C34H26 (P-1): calculated and measured properties

Volume: lab: 10.18 Å³/atom (293 K, diffraction); 10.47 Å³/atom (293 K, diffraction) | calculated: CHGNet 0.3.0+D3(BJ) (machine-learned potential) 9.14 Å³/atom; rVV10 9.404 Å³/atom; r²SCAN+rVV10 9.35 Å³/atom